Calculated properties

Calculations on orthorhombic LaScO3 (Pnma) (-2% biaxial strain in the (001) plane) with PET-OMat-S (machine-learned potential) yield a volume of 13.2 Å³/atom. In the lab, unstrained LaScO3 (Pnma) shows a volume of 13.31 Å³/atom (diffraction). Calculations on ordered GaP0.2As0.8 (Cm, monoclinic) with r²SCAN+D4 yield a mean electron effective mass of 0.07 m_e. Calculations on GaAlB2N4 (Cm) with PBEsol yield a volume of 8.3 Å³/atom. Calculations on ordered CdSe0.5Te0.5 (R3m, rhombohedral) with PBE+D3(BJ) yield a formation energy of -0.34 eV/atom. With revTPSS, we obtain for MgPb2S2Se (P3m1, trigonal) a mean electron effective mass of 0.53 m_e. With PET-MAD-S 1.6 (machine-learned potential), we obtain for Ti4CN3 (Pm-3m, cubic) (external pressure of 5 GPa) a lowest optical phonon at the zone centre (negative if imaginary) of 219.6 cm⁻¹. Calculations on YAH (YAlO3) with HSE06@PBE yield a calculated band gap of 5.25 eV. With PBE, we obtain for ZnV2O4 (I41/amd, tetragonal) a volume of 10.7 Å³/atom. Experimentally, ZnV2O4 (Fd-3m) has a volume of 10.62 Å³/atom (diffraction). Calculations on FePtNi6 (Fm-3m) (+1% biaxial strain in the (111) plane) with PBE yield a volume of 11.9 Å³/atom. With MEAM (force field), we obtain for Mn2Fe3 (Fmmm) (-2.4% uniaxial strain along [010]) a volume of 11.9 Å³/atom. Calculations on chalcopyrite MgSiAs2 (I-42d, tetragonal) with PBEsol (remark: without LO-TO splitting) yield a highest zone-center phonon frequency of 389 cm-1. With LDA (VWN), we obtain for Ti2CS2 (I4/mmm, tetragonal) (-0.5% biaxial strain parallel to (001)) (remark: doubtful) a density of states within about 0.2 eV of the Fermi level of 0.274 states/eV per atom. With PBE, we obtain for ordered W0.5Mo0.5O3 (Cmmm, orthorhombic) (remark: doubtful: the gap is so narrow that the bands may be inverted) a mean electron effective mass of 0.23 m_e. Calculations on ZrO2 (Pca21) (+1.6% uniaxial strain along [001]) with PBE yield a volume of 11.7 Å³/atom. In experiments on unstrained ZrO2 (Pca21), the volume is 11.28 Å³/atom (diffraction). With PBEsol+D3, we obtain for ordered Sr0.5Ca0.5Te (P4/mmm, tetragonal) a hole mass (harmonic mean over directions) of 0.298 m_e, a shear modulus (Hill average) of 27.34 GPa, a Young's modulus (Hill average) of 68.31 GPa, an elastic constant C11 of 77.94 GPa and an elastic constant C12 of 44.12 GPa. Calculations on cristobalite-type BPO4 (I-4) (-0.5% uniaxial strain along [110]) with MACE-MPA-0 (machine-learned potential) yield an energy relative to the unstrained cell of 0.084 meV/atom and a uniaxial stress, positive in tension of -0.479 GPa.